{"formula": "barium beryllium oxide (BaBe3O4)", "sg": "No. 182", "xc": "r2SCAN meta-GGA", "formation energy from the elements [eV/atom]": -2.94}
{"formula": "SrNi9 intermetallic", "sg": "No. 147", "xc": "r2SCAN meta-GGA", "formation energy from the elements [eV/atom]": 0.03}
{"formula": "Nb2Si2P5", "sg": "R3m", "xc": "r2SCAN+D4", "formation energy from the elements [eV/atom]": -0.56}
{"formula": "BiTaOF6", "sg": "No. 39", "xc": "r2SCANh", "formation energy from the elements [eV/atom]": -3.01}
{"formula": "Sc2PSe", "sg": "P4/mmm", "xc": "r2SCAN meta-GGA", "formation energy from the elements [eV/atom]": -1.80}
{"formula": "ThSiO4 (thorium(IV) silicate)", "sg": "No. 14", "xc": "r2SCAN meta-GGA", "formation energy from the elements [eV/atom]": -3.61, "experiment": "formation enthalpy -2111 kJ/mol (by oxide melt solution calorimetry)"}
{"formula": "CaRhIr intermetallic", "sg": "No. 91", "xc": "r2SCAN meta-GGA", "formation energy from the elements [eV/atom]": -0.49}
{"formula": "Sr5V3O13", "sg": "P-3", "xc": "r2SCAN meta-GGA", "formation energy from the elements [eV/atom]": -3.06}
{"formula": "MgAl2SiN4", "sg": "No. 31", "xc": "r2SCAN+rVV10", "formation energy from the elements [eV/atom]": -1.55}
{"formula": "sodium palladium hydride (NaPd3H4)", "sg": "No. 55", "xc": "r2SCAN meta-GGA", "formation energy from the elements [eV/atom]": -0.17}
{"formula": "chalcopyrite copper thiogallate", "xc": "HSEsol", "formation energy from the elements [eV/atom]": -0.76}
{"formula": "B2AsP", "sg": "No. 112", "xc": "HSE06 hybrid DFT", "formation energy from the elements [eV/atom]": -0.29}
{"formula": "(As2)(As4S4)", "sg": "No. 115", "xc": "HSE06+D3", "formation energy from the elements [eV/atom]": 0.18}
{"formula": "Y2Ir3Cu intermetallic", "sg": "No. 166", "xc": "r2SCAN meta-GGA", "formation energy from the elements [eV/atom]": -0.72}
{"formula": "RbRhTe2", "sg": "R-3m", "xc": "r2SCAN+rVV10", "formation energy from the elements [eV/atom]": -0.71}
{"formula": "ScNbO4", "sg": "I-4m2", "xc": "HSE06 hybrid DFT", "formation energy from the elements [eV/atom]": -3.20}